DFT results

- ScZnGaSn in Pmmm: DFT-r2SCAN formation energy per atom -0.39 eV atom⁻¹
- LaHICl in #186: r²SCAN+rVV10 formation energy per atom -1.84 eV atom⁻¹
- Ca2(SO4)2·H2O in #144: DFT-r2SCAN formation energy per atom -2.10 eV atom⁻¹
- D022 VPt3 in I4/mmm: DFT-r2SCAN formation energy per atom -0.52 eV atom⁻¹; vs experiment: formation enthalpy = -110 kJ/mol, or -0.284 eV/atom (direct synthesis calorimetry at 1473 K)
- MgTiSiO5 in #9: DFT-r2SCAN formation energy per atom -3.10 eV atom⁻¹
- Y5Se5S2 in C2/m: r²SCAN+rVV10 formation energy per atom -2.26 eV atom⁻¹
- C4H6N6O in #9: r²SCAN+rVV10 formation energy per atom -0.13 eV atom⁻¹
- Ta4GeC2 in #63: DFT-r2SCAN formation energy per atom -0.55 eV atom⁻¹
- Mg2NiRh in P4/mmm: DFT-r2SCAN formation energy per atom -0.32 eV atom⁻¹
- TiNbMo6 in #123: DFT-r2SCAN formation energy per atom -0.10 eV atom⁻¹
- Li4Hg4In3 in #10: DFT-r2SCAN formation energy per atom -0.29 eV atom⁻¹
- TiAl3-type NbGa3: DFT-r2SCAN formation energy per atom -0.35 eV atom⁻¹
- Y4RuCu2Zn in #166: DFT-r2SCAN formation energy per atom -0.31 eV atom⁻¹
- KNaGa2I4 in #10: r²SCAN+rVV10 formation energy per atom -0.90 eV atom⁻¹
- Cs2AgH3 in #15: DFT-r2SCAN formation energy per atom -0.18 eV atom⁻¹
- SrNpVO6 in P312: r²SCAN+U formation energy per atom -2.92 eV atom⁻¹
- AgTe2Se in #139: r²SCAN+rVV10 formation energy per atom -0.04 eV atom⁻¹
- TiMoGaC in P-6m2: DFT-r2SCAN formation energy per atom -0.55 eV atom⁻¹
- C7H6BrN5 in P-1: r²SCAN+rVV10 formation energy per atom 0.09 eV atom⁻¹
- Pd4BiP in #11: DFT-r2SCAN formation energy per atom -0.35 eV atom⁻¹
- AuCrI4 in C2/c: r²SCAN+U+rVV10 formation energy per atom -0.30 eV atom⁻¹
- SrPd3Si in Imma: DFT-r2SCAN formation energy per atom -0.71 eV atom⁻¹
- CaMg2Au3 in #123: DFT-r2SCAN formation energy per atom -0.67 eV atom⁻¹
- Y4RuAu3 in #123: DFT-r2SCAN formation energy per atom -0.78 eV atom⁻¹